{"formula": "In4Te2SeS", "sg": "Cm, #8", "xc": "LDA", "harmonic mean of the directional hole effective masses [m₀]": 0.306}
{"formula": "B2 TiRu", "sg": "Pm-3m", "xc": "revPBE", "C44 [GPa]": 87.67, "Poisson's ratio (Voigt–Reuss–Hill average)": 0.279, "polycrystalline longitudinal elastic wave velocity v_l [km/s]": 6.518, "shear sound speed (polycrystalline) [km/s]": 3.610, "Debye temperature (elastic) [K]": 486.4}
{"formula": "TiVO4", "sg": "Cmmm, #65", "case": "(010) biaxial strain, ε = +1%", "xc": "PBE", "N(E) within ~0.2 eV of E_F [states/eV per atom]": 0.499, "spin polarization ratio near the Fermi energy [%]": 99.95, "largest local spin magnetic moment μ_spin [μ_B]": 1.081}
{"formula": "AlPO4", "sg": "I-4, #82", "case": "+2.4% strain along the [110] axis, no transverse cell relaxation", "xc": "PBEsol", "harmonic mean of the directional hole effective masses [m₀]": 3.323, "strain energy E_s [meV atom⁻¹]": 0.631, "σ (uniaxial, tension positive) [GPa]": 0.945}
{"formula": "WFe2B3", "sg": "C2/m", "xc": "LDA", "N(E) within ~0.4 eV of E_F [states/eV per atom]": 0.809, "spin polarization ratio near the Fermi energy [%]": -22.03, "largest local spin magnetic moment μ_spin [μ_B]": 0.978}
{"formula": "Bi3AsO7", "sg": "P-1, #2", "xc": "PBE0@PBE", "calculated minimum direct energy gap [eV]": 4.121}
{"formula": "AgAlGe", "sg": "F-43m, #216", "xc": "r²SCAN", "calculated energy band gap [eV]": 0.00}
{"formula": "rutile-type RuO2", "case": "(001) biaxial strain, ε = -1%", "lab value": "unstrained RuO2 (rutile, P42/mnm): density = 6.97 g/cm³; unstrained RuO2 (tetragonal, P42/mnm): a = 4.51, c = 3.11 Å", "xc": "PBEsol", "cell length a [Å]": 4.421, "cell length c [Å]": 3.117, "crystal density [g/cc]": 7.253, "average nearest-neighbor distance [Å]": 1.921, "shortest Ru–X distance (X in the first shell) [Å]": 1.921, "longest Ru–neighbour distance in the first coordination sphere [Å]": 1.970}
{"formula": "HfGeTe4", "sg": "Cmc21, #36", "case": "(010) biaxial strain, ε = -0.75%", "lab value": "unstrained HfGeTe4 (Cmc21): volume = 29.03 Å³/atom (290 K, diffraction)", "xc": "rev-vdW-DF2", "cell volume per atom [Å3/atom]": 30.0}
{"formula": "In2PSb", "sg": "P3m1", "xc": "PBE", "ΔH_f [eV per atom]": -0.11}
{"formula": "TiTa2V5C4", "sg": "P3m1", "xc": "MACE-MPA-0 (machine-learned potential)", "cell volume per atom [Å3/atom]": 11.9}
{"formula": "willemite-II Si3N4", "sg": "I-43d, #220", "case": "(001) biaxial strain, ε = +3%", "lab value": "unstrained Si3N4 (P63/m): volume = 10.39 Å³/atom (150 K, diffraction)", "xc": "r2SCAN+rVV10", "cell volume per atom [Å3/atom]": 9.8}
{"formula": "AuGaO2", "sg": "P3m1, #156", "xc": "PBE", "remark": "without LO-TO splitting", "ω_max(Γ) [cm⁻¹]": 657}
{"formula": "WNi2Al", "sg": "Fm-3m, #225", "case": "at 4 GPa", "xc": "AM05", "N(E) within ~0.2 eV of E_F [states/eV per atom]": 0.639}
{"formula": "Sn3SSe5", "sg": "P3m1", "case": "-4.5% uniaxial strain along [0001], other dimensions held", "xc": "PBE+D3(BJ)", "strain energy E_s [meV atom⁻¹]": 6.708, "σ (uniaxial, tension positive) [GPa]": -1.913}
{"formula": "Ca2ZnN2", "sg": "I4/mmm, #139", "case": "-2.4% axial strain in the [110] direction", "xc": "PBE", "remark": "doubtful", "average ε_∞": 6.335, "directionally averaged long-wavelength refractive index": 2.517}
{"formula": "Mo2Se3Te", "sg": "P3m1, #156", "case": "ordered P3m1 structure with 24% unlike-atom pairs", "xc": "PET-OMat-S+D3(BJ) (machine-learned potential)", "cell volume per atom [Å3/atom]": 20.8}
{"formula": "CdZnTe2", "sg": "P-4m2, #115", "case": "(110) biaxial strain, ε = -1.2%", "xc": "r²SCAN", "cell volume per atom [Å3/atom]": 31.5}
{"formula": "IrNiGeSi", "sg": "Pm, #6", "case": "(001) biaxial strain, ε = -2.25%", "xc": "PBEsol", "cell length a [Å]": 5.265, "unit-cell parameter b [Å]": 3.347, "cell length c [Å]": 6.089, "crystal density [g/cc]": 10.88, "average nearest-neighbor distance [Å]": 2.340, "shortest Ge–X distance (X in the first shell) [Å]": 2.356}
{"formula": "HfZr2TiO8", "sg": "P-42m, #111", "xc": "PBE", "remark": "without LO-TO splitting", "ω_max(Γ) [cm⁻¹]": 715}
{"formula": "WMoTe4", "sg": "P-6m2, #187", "case": "(0001) biaxial strain, ε = -2.4%", "xc": "rev-vdW-DF2", "out-of-plane strain ε_⊥ for the (0001) orientation [%]": 1.243}
{"formula": "CaAgGe", "sg": "P-62m, #189", "case": "(0001) biaxial strain, ε = +1%", "xc": "PBEsol", "calculated energy band gap [eV]": 0.00}
{"formula": "AsF5", "sg": "I4/m, #87", "case": "(001) biaxial strain, ε = -0.5%", "lab value": "unstrained AsF5 (P63/mmc): volume = 15.42 Å³/atom (diffraction)", "xc": "LDA", "cell volume per atom [Å3/atom]": 11.4}
{"formula": "Ga3N2P", "sg": "Imm2, #44", "xc": "mBJ", "calculated minimum direct energy gap [eV]": 1.135}
{"formula": "InCuTa2O6", "sg": "R32, #155", "xc": "MACE-MPA-0 (machine-learned potential)", "G_VRH [GPa]": 46.23, "Young's modulus E in the Hill approximation [GPa]": 121.8, "C11 [GPa]": 165.4, "C12 [GPa]": 36.77, "C13 [GPa]": 108.8, "C33 [GPa]": 262.8}
{"formula": "IrO2", "case": "2D sheet", "xc": "PBEsol", "work function [eV]": 6.31}
{"formula": "ZnB4Sn", "sg": "Pmmm, #47", "case": "at 8 GPa", "xc": "optB88-vdW", "cell volume per atom [Å3/atom]": 10.4}
{"formula": "Pd4GeSi", "sg": "Pmmn, #59", "case": "at 4 GPa", "xc": "revTPSS", "calculated energy band gap [eV]": 0.00}
{"formula": "Rb5Fe2NiO6", "sg": "I-42d, #122", "xc": "r²SCAN", "magnetization M [μB/atom]": 0.36}
{"formula": "Sn2HfTiO6", "sg": "I4mm", "xc": "HSE03", "calculated energy band gap [eV]": 2.17}
{"formula": "Zr4CP4", "sg": "I4/mmm", "xc": "PET-OMAD-S (machine-learned potential)", "remark": "doubtful: the cell is unstable against strain in DFT", "C44 [GPa]": 3.69}
{"formula": "IrCo", "sg": "R-3m, #166", "case": "(0001) biaxial strain, ε = -0.75%", "xc": "SevenNet-l3i5 (machine-learned potential)", "remark": "not the ground state", "strain energy E_s [meV atom⁻¹]": 3.215, "mean in-plane stress σ_∥ (positive = tensile) [GPa]": -5.541}